Computed values

| Crystal | Space group | System | experimental value | Method | Remark | Result |
|---|---|---|---|---|---|---|
| CoPt2Pd3 | R32 | - | - | EAM (force field) | without LO-TO splitting | highest zone-center phonon frequency 219 cm-1 |
| C13H11Br2N2Sb | Cm | -0.8% (001) biaxial strain | - | GW (G0W0 from r2SCAN) | - | calculated smallest direct gap 4.288 eV |
| ZnRuSr2O6 | I4/m | - | - | DFT (r2SCAN) | - | bulk modulus 149 GPa |
| Ag2GeS3 | Cc | -3% (001) biaxial strain | unstrained Ag2GeS3 (Cmc21): smallest direct gap = 2.13 eV (powder, UV-vis diffuse reflectance) | hybrid DFT (HSE06) | - | calculated smallest direct gap 1.291 eV |
| hexagonal W2N3 | - | uniaxially strained by +2.4% along [0001] | - | HISS+SOC | - | density of states within about 0.2 eV of the Fermi level 0.272 states/eV per atom |
| Pb3O4 | Pbam | +1% uniaxial strain along [100] | - | hybrid DFT (HSE06) | - | longest distance from O to its first shell of neighbours 2.493 Å |
| Cr5RbS8 | C2/m | +1% (001) biaxial strain | - | mTASK | - | largest spin moment on one atom 3.422 μB |
| In3BP4 | Amm2 | on the lattice of Ga3BP4 | - | DFT (r2SCAN) | - | calculated smallest direct gap 0.415 eV |
| Au7Nb6 | R-3m | - | - | PET-OMat-S (machine-learned potential) | - | elastic constant C44 24.88 GPa; Poisson's ratio (Hill average) 0.416; longitudinal speed of sound in a polycrystal 3.909 km/s; transverse speed of sound in a polycrystal 1.484 km/s; elastic Debye temperature 190.5 K |
| YbFCl | P4/nmm | at 12 GPa | - | SCAN | 4f levels left out | hole mass (harmonic mean over directions) 0.979 m_e; median energy of the optical transitions 11.67 eV |
| MnCo2Ga3 | P4/mmm | at 4 GPa | - | BEEF-vdW | - | net magnetic moment 0.4 μB/atom |
| PbFe2Ba3O9 | P-3m1 | - | - | BLYP | not the ground state | density of states within about 0.4 eV of the Fermi level 0.239 states/eV per atom; spin polarisation near the Fermi level -15.72 %; largest spin moment on one atom 3.071 μB |
| Cd2ZnBe2SSe4 | Cm | P1 ordering, 50% unlike pairs | - | DFT (PBEsol) | - | energy relative to the Cm order with 42% unlike pairs 4.764 meV/atom |
| Cu2ZnMgN | P4/mmm | - | - | TPSS | - | formation energy 0.3 eV/atom |
| moncheite (PtTe2) | - | +2% (0001) biaxial strain | unstrained PtTe2 (P-3m1): volume = 24.43 Å³/atom (diffraction) | DFT (PBEsol) | - | volume 24 Å³/atom |
| cubic perovskite BaSiO3 | Pm-3m | - | - | SevenNet-l3i5+D3(BJ) (machine-learned potential) | - | lowest optical phonon at the zone centre (negative if imaginary) -228.4 cm⁻¹ |
| Ru11Si5 | Pm-3m | - | - | DFT (PBEsol) | without LO-TO splitting | highest zone-center phonon frequency 384 cm-1 |
| Y4Hf3 | I4/mmm | +3% biaxial strain in the (001) plane, other dimensions held | - | DFT (PBEsol) | - | energy relative to the unstrained cell 17.93 meV/atom; mean in-plane stress, positive in tension 3.434 GPa |
| RuNiSmGe2 | I-4m2 | at p = 1.5 GPa | - | PBEsol+U | - | density of states within about 0.2 eV of the Fermi level 0.549 states/eV per atom; spin polarisation near the Fermi level 26.30 %; largest spin moment on one atom 5.641 μB |
| C5H4N2O3S2 | P-1 | - | - | rVV10 | - | mean electron effective mass 2.35 m_e |
| HfTe5 | Cmcm | uniaxially strained by -3% along [100] | - | SCAN+rVV10 | - | energy relative to the unstrained cell 6.400 meV/atom; uniaxial stress, positive in tension -2.338 GPa |
| Ti2Gd2O7 | C2/m | - | - | DFT (PBEsol) | doubtful | mean electron effective mass 6.43 m_e |
| PtNi5Co4 | Amm2 | - | - | DFT (PBEsol) | - | formation energy 0.0 eV/atom |
| Co3NP | Cmcm | - | - | PBEsol+DMFT | - | calculated band gap 0.0 eV |
| SrRuFeP2 | I-4m2 | - | - | hybrid DFT (HSE06) | - | calculated band gap 0.0 eV |
| AlZr3N | Cmcm | +1.6% (010) biaxial strain | - | hybrid DFT (HSE06) | - | density of states within about 0.2 eV of the Fermi level 0.390 states/eV per atom; energy relative to the unstrained cell 8.349 meV/atom; mean in-plane stress, positive in tension 4.757 GPa |
| RhCo2Ir2Al5 | P4/mmm | - | - | LAK | doubtful: it includes the strain energy of another functional's geometry | formation energy -0.8 eV/atom |
| NbS | P4/nmm | - | - | LDA (VWN) | - | density of states within about 0.2 eV of the Fermi level 0.732 states/eV per atom |
| TlBiSTe | R3m | - | - | DFT (PBEsol) | - | density 7.980 g/cm³; mean distance to the nearest neighbour 2.981 Å; lattice constant a 4.286 Å; lattice constant c 22.48 Å; mean distance from the Tl site to its 6 nearest neighbours 3.239 Å |
| Al7PSb6 | I-4m2 | - | - | PET-MAD-S 1.6+D3(BJ) (machine-learned potential) | - | bulk modulus 55 GPa |
| Ni6MnCr | P4/mmm | - | - | PBEsol+SOC | - | net magnetic moment 0.7 μB/atom |
| FeNi9Cu2 | P4/mmm | - | - | PET-OMat-S (machine-learned potential) | - | bulk modulus 188 GPa |